Computed values

rSCAN predicts that MgBeAsH (P3m1) has a mean atomic volume of 13.0 A^3/atom.
DFT-LDA gives Zn3HgSe4 (Amm2) a mean atomic volume of 24.5 A^3/atom.
PBEsol+SOC gives Ac2O3 (P-3m1) (at 16 GPa) a mean atomic volume of 15.7 A^3/atom. Experiment gives Ac2O3 (P-3m1) at ambient pressure a volume of 18.16 Å³/atom (diffraction).
PBEsol0 predicts that trigonal InMnGaF₆ (P312) has a lowest Γ-point phonon frequency excluding acoustic modes (imaginary reported as negative) of 52.21 cm^-1.
DFT (PBEsol) gives tetragonal YbNi₂Si₂ (I4/mmm) (+1.5% biaxial strain in the (100) plane, other dimensions held) (remark: without LO-TO splitting) a highest phonon wavenumber at q = 0 (without LO–TO splitting) of 364 cm^-1.
WC predicts that tetragonal ordered Mg₀.₅Zn₀.₅SnAs₂ (I4̄) (remark: doubtful: the gap is so narrow that the bands may be crossed or inverted) has a theoretical minimum direct energy gap of 0.121 eV.
DFT (PBEsol) predicts that Zn2GaAl (C2/m) has an E_form of 0.03 eV/atom.
vdW-DF3-opt1 gives Ba2MgCd3Ge4 (C222) (remark: doubtful) a D(E) averaged from about 0.2 eV below to about 0.2 eV above EF of 0.389 states/eV per atom.
DFT (PBEsol) predicts that orthorhombic Lu₂S₃ (Fddd) has a lowest Γ-point phonon frequency excluding acoustic modes (imaginary reported as negative) of 41.98 cm^-1, a direction-averaged optical dielectric constant of 6.752 and a zero-frequency electronic refractive index (directional average) of 2.599.
DFT (r2SCAN) gives VBiO5 (C2/c) (-0.75% biaxial strain in the (001) plane) a mean atomic volume of 15.5 A^3/atom.
DFT (r2SCAN) gives tetragonal Fr₂NbSeCl₅ (I4mm) (+1.5% uniaxial strain along [001]) a strain-induced change in total energy of 0.169 meV per atom and an applied uniaxial stress (σ > 0 for tension) of 0.133 GPa.
HSEsol gives hexagonal BaAuSn (P6₃/mmc) (+1.5% biaxial strain in the (11-20) plane) a D(E) averaged from about 0.2 eV below to about 0.2 eV above EF of 0.766 states/eV per atom, a strain-induced change in total energy of 1.278 meV per atom and a ⟨σ∥⟩ (tension positive) of 0.531 GPa.
optB88-vdW gives trigonal Ti₃Nb₃Al₂C₄ (P3̄m1) a mean atomic volume of 13.2 A^3/atom.
DFT (r2SCAN) gives rhombohedral Ba₂AuP (R3m) a lowest Γ-point phonon frequency excluding acoustic modes (imaginary reported as negative) of 49.94 cm^-1, an average κL at room temperature of 1.022 W m⁻¹ K⁻¹, a lattice thermal conductivity perpendicular to the c axis at room temperature of 1.135 W m⁻¹ K⁻¹, a lattice contribution to the c-axis thermal conductivity at room temperature of 0.796 W m⁻¹ K⁻¹ and a Tr(κL)/3 at room temperature with zero isotopic mass variance of 1.023 W m⁻¹ K⁻¹.
WC gives tetragonal CdSc₂ZrO (P4/mmm) a theoretical Eg of 0.00 eV.
optB88-vdW predicts that monoclinic Mg₂CdTeSe₂ (P2₁) has an E_form of -0.98 eV/atom.